DFT results

Task: estimate the MACE-MPA-0 (machine-learned potential) result for Ag3O (space group P-31m, trigonal).
Answer: V/N 16 Å³ per atom
Experiment gives Ag3O (P-31m) a volume of 15.16 Å³/atom (diffraction).

Q: What does PET-OMAD-S (machine-learned potential) give for a nanosheet of Sn2Se3Te (space group Pmn2_1, orthorhombic) (1 layer) (remark: doubtful: it includes the strain energy of another functional's geometry)?
A: The formation energy from the elements is -0.3 eV atom⁻¹.

Q: What does SevenNet-0+D3(BJ) (machine-learned potential) give for YBiO4 (space group P2/c, monoclinic)?
A: The polycrystalline shear modulus in the Voigt-Reuss-Hill approximation is 48.58 GPa, the E_Hill is 127.2 GPa, the Hill-averaged Poisson ratio is 0.309, the aggregate compressional wave velocity VP is 4.858 km s⁻¹, the transverse acoustic velocity vT in polycrystalline form is 2.555 km s⁻¹ and the Debye temperature from elastic constants is 357.6 K.

Task: estimate the HSE12 result for the (111) surface of K2Po (space group Fm-3m) (9.6 Å film).
Answer: computed band-gap energy 2.5 eV

Q: What does DFT-PBEsol give for a (010)-oriented CaLaAgTe3 surface (space group P2_1/m, monoclinic) (8.7 Å film)?
A: The mean nearest-neighbour distance is 2.888 Å, the film thickness (nucleus to nucleus) is 7.417 Å and the minimum interatomic distance is 2.718 Å.

Task: estimate the DFT (LDA) result for Ba2Ir2SnSi (space group P4mm, tetragonal).
Answer: DOS near EF (about ±0.4 eV) 0.570 states/eV per atom

Q: What does DFT-HSE06 give for the (110) surface of KBaSb (space group F-43m) (8.6 Å film)?
A: The mean nearest-neighbour distance is 3.479 Å, the film thickness (nucleus to nucleus) is 6.329 Å and the minimum interatomic distance is 3.409 Å.

Task: estimate the DFT-HSE06 result for a (001)-oriented Hf4TiN5 surface (space group I4/m, tetragonal) (4.5 Å film).
Answer: computed band-gap energy 0.0 eV

Task: estimate the DFT-PBEsol result for Rh9Co2Zn (space group P4/mmm).
Answer: DOS near EF (about ±0.4 eV) 1.285 states/eV per atom, electron spin polarization in an energy window around EF -3.28 % and largest local magnetic moment (spin contribution) 1.835 μB

Q: What does DFT (LDA) give for a neutral palladium vacancy (next to 2 In, 8 Pd and 2 Ti) in TiPd6In (space group P4/mmm, tetragonal) (32-atom cell)?
A: The DOS near EF (about ±0.4 eV) is 0.461 states/eV per atom.

Q: What does DFT-r2SCAN give for a (100)-oriented Au2Cu8Si surface (space group C2/m, monoclinic) (12.7 Å film)?
A: The vacuum work function is 4.6 eV.

Q: What does PBEsol+SOC give for ErTlSe2 (space group R-3m)?
A: The magnetic moment per atom is 0.7 μ_B/atom.